Sc3GaN4 (space group I4/mmm), under 5 GPa by DFT-r2SCAN (remark: without LO-TO splitting) → top optical phonon 590 cm⁻¹
ZrOHI (space group R-3m) by r²SCAN+D3(BJ) → theoretical smallest direct gap 2.557 eV
CsRbLiRhBr6 (space group P3m1), +3% biaxial strain in the (11-20) plane, other dimensions held by mBEEF → theoretical smallest direct gap 2.218 eV
Sc2InN3 (space group Immm) by DFT-HSE06 → volume 11.8 Å³ per atom
alpha-molybdenum ditelluride by DD-PBE0 → theoretical smallest direct gap 1.245 eV [experiment: smallest direct gap = 1.03 eV (room-temperature photoluminescence)]
As2S2Se (space group R-3m), constrained to the Sb2S2Se lattice by DFT (LDA) (remark: without LO-TO splitting) → top optical phonon 254 cm⁻¹
zinc-blende AlP (space group F-43m), +3.6% uniaxial strain along [111], other dimensions held by DFT-PBEsol → theoretical band gap 1.39 eV [experiment: unstrained AlP (F-43m): band gap = 2.5 eV (300 K)]
Ga3AlAs3Sb (space group R3m) by r²SCANh → theoretical band gap 0.79 eV
LaMn2Si2 (space group I4/mmm) by DFT-r2SCAN (remark: doubtful) → net moment 0.90 μB per atom [experiment: saturation moment per atom = 0.616 μB (ThCr2Si2 type, powder, 4.2 K, at 20 kOe, Faraday method)]
AlB4N4P (space group R3m) by HSE12s → theoretical smallest direct gap 2.464 eV
Fe3SnAl2 (space group P4/mmm), constrained to the Fe3GaAl2 lattice by PBEsol+SOC → density of states within about 0.2 eV of the Fermi level 0.857 states/eV per atom, largest spin moment on one atom 0.640 μB, largest orbital moment on one atom, in size 0.042 μB
RbLaO2 (space group R-3m) by HSE06@PBE → theoretical smallest direct gap 4.929 eV